When RuCu intermetallic (R-3m, rhombohedral) is calculated with PBEsol, the ρ is 10.86 g cm⁻³, the average nearest-neighbor distance is 2.611 Å, the unit-cell edge length a is 2.611 Å, the c is 12.79 Å and the shortest interatomic distance involving Ru is 2.611 Å. When BP (F-43m) (on the lattice of BAs) is calculated with PBE (remark: without LO-TO splitting), the highest phonon wavenumber at q = 0 (without LO–TO splitting) is 669 cm-1. As measured, unstrained BP (zinc blende, F-43m) has a highest zone-centre phonon of 794 cm⁻¹ (300 K, Raman scattering).